Computed values

Task: estimate the HSE06@PBE result for ordered W₀.₅Mo₀.₅O₃ (space group Cmmm, #65).
Answer: calculated smallest direct gap 1.849 eV

Q: What does PBEsol give for wurtzite HgTe (-1.5% isotropic strain within the (112̄0) plane)?
A: The lowest optical phonon at the zone centre (negative if imaginary) is 15.39 cm⁻¹.

Q: What does LDA give for Hg2Zn2S3Se (space group P3m1) (-1.2% biaxial strain in the (11-20) plane)?
A: The energy relative to the unstrained cell is 1.777 meV/atom and the mean in-plane stress, positive in tension is -1.031 GPa.

Q: What does r2SCAN+rVV10 give for HfPtS₄ (space group P2/m, #10)?
A: The volume is 21 Å³/atom.

Q: What does r²SCAN give for Sn2SiC (space group Cm)?
A: The formation energy is 0.6 eV/atom.

Q: What does PBEsol give for 3C-SiC (-1.5% isotropic strain within the (111) plane)?
A: The hole mass (harmonic mean over directions) is 0.505 m_e.
When unstrained SiC (3C, F-43m) is measured, the hole mass is 0.45 m_e.

Task: estimate the PBEsol result for TaNO (space group C2/m) (-0.8% uniaxial strain along [100]).
Answer: longest distance from O to its first shell of neighbours 1.980 Å and mean transverse strain 0.247 %

Q: What does PBEsol give for 2H-CuInO₂?
A: The volume is 14 Å³/atom.
When CuInO2 (R-3m) is measured, the volume is 13.60 Å³/atom (diffraction).

Task: estimate the PBEsol result for ordered Hg₀.₅Mg₀.₅Se₀.₅Te₀.₅ (space group R3m, #160) (under +2.25% shear between [112̄0] and [0001]).
Answer: energy relative to the unstrained cell 0.535 meV/atom and shear stress 0.252 GPa

Q: What does PBEsol give for InN (+3% (101̄0) biaxial strain, out-of-plane dimension fixed)?
A: The energy relative to the unstrained cell is 24.23 meV/atom and the mean in-plane stress, positive in tension is 8.081 GPa.

Q: What does PBE+SOC give for ordered NbAs₀.₅P₀.₅ (space group Imm2, #44) (+2% (100) biaxial strain, out-of-plane dimension fixed)?
A: The density of states within about 0.2 eV of the Fermi level is 0.186 states/eV per atom.

Task: estimate the WC result for Bi₂FeAlO₆ (space group C2/m, #12) (remark: doubtful).
Answer: net magnetic moment 0.2 μB/atom

Task: estimate the LAK result for Li₃CuF₆ (space group R3̄, #148) (remark: doubtful: it includes the strain energy of another functional's geometry).
Answer: formation energy -2.7 eV/atom

Task: estimate the PBE result for RbAsF₆ (space group R3̄, #148) ([0001] axis strained uniaxially by -0.8%) (remark: doubtful).
Answer: hole mass (harmonic mean over directions) 6.957 m_e

Q: What does GW (G₀W₀@PBE) give for MoSeTe (space group P6̄m2, #187) (under +3.6% shear between [112̄0] and [11̄00])?
A: The calculated smallest direct gap is 0.888 eV.

Task: estimate the MACE-MPA-0 (machine-learned potential) result for ordered Mg₀.₂₅Zn₀.₇₅O (space group P3m1, #156).
Answer: volume 12 Å³/atom

Task: estimate the PBE result for a freestanding sheet of ZrS₂.
Answer: electron affinity 5.3 eV

Q: What does LDA give for NaBiTe₂ (space group I4₁/amd, #141)?
A: The volume is 31 Å³/atom.

Q: What does optB88-vdW give for SnSi₂Ge₃ (space group Imm2, #44)?
A: The elastic Debye temperature is 359.7 K.

Q: What does SevenNet-l3i5+D3(BJ) (machine-learned potential) give for TiSiO₄ (space group P2, #3)?
A: The lowest optical phonon at the zone centre (negative if imaginary) is 30.75 cm⁻¹.

Q: What does PBEsol give for InAlNSb (space group P3m1) (remark: without LO-TO splitting)?
A: The highest zone-center phonon frequency is 664 cm-1.

Q: What does PBEsol give for BaAg2S2 (space group P-3m1)?
A: The lattice constant a is 4.311 Å, the lattice constant c is 7.140 Å, the density is 6.029 g/cm³ and the mean distance to the nearest neighbour is 2.713 Å.
When BaAg2S2 (P-3m1) is measured, a = 4.386, c = 7.194 Å (diffraction).

Q: What does PBE give for Ta₂O₅ (space group Pbam, #55)?
A: The volume is 18 Å³/atom.
Experiment gives Ta2O5 (Pmmm) a volume of 12.73 Å³/atom (diffraction).

Q: What does PBE give for W₃Ge₂Si₄ (space group Fmm2, #42) ([010] axis strained uniaxially by +2.4%) (remark: doubtful)?
A: The density of states within about 0.2 eV of the Fermi level is 0.114 states/eV per atom.

Q: What does PET-OMat-S (machine-learned potential) give for Cs4PdNiSb4 (space group C2/m)?
A: The volume is 40 Å³/atom.

Task: estimate the PBEsol result for ScNiBi (space group F4̄3m, #216) (with the lattice vectors of ScNiSb).
Answer: lowest optical phonon at the zone centre (negative if imaginary) 202.0 cm⁻¹

Q: What does PBEsol give for KEuPd₅Cu₅ (space group Cmm2, #35)?
A: The net magnetic moment is 0.6 μB/atom.

Task: estimate the rev-vdW-DF2 result for ordered SnS₀.₅Se₀.₅ (space group Pmn2₁, #31) ([001] axis strained uniaxially by +1%).
Answer: hole mass (harmonic mean over directions) 0.256 m_e, energy relative to the unstrained cell 0.159 meV/atom and uniaxial stress, positive in tension 0.217 GPa

Task: estimate the MACE-MPA-0 (machine-learned potential) result for MnFe₃ (space group C2/m, #12) ([100] axis strained uniaxially by +0.75%).
Answer: volume 11 Å³/atom

Task: estimate the r²SCAN result for BaBe3O4 (space group P-62c).
Answer: lowest optical phonon at the zone centre (negative if imaginary) 88.72 cm⁻¹

Q: What does vdW-DF give for NaAgCl₂ (space group P4/mmm, #123)?
A: The volume is 24 Å³/atom.

Q: What does PBE give for ordered Hf₀.₅Zr₀.₅GeO₄ (space group Pm, #6)?
A: The density is 6.304 g/cm³, the mean distance to the nearest neighbour is 1.852 Å, the lattice constant a is 5.614 Å, the lattice constant b is 3.717 Å, the lattice constant c is 7.018 Å and the β of the conventional cell is 102.4 °.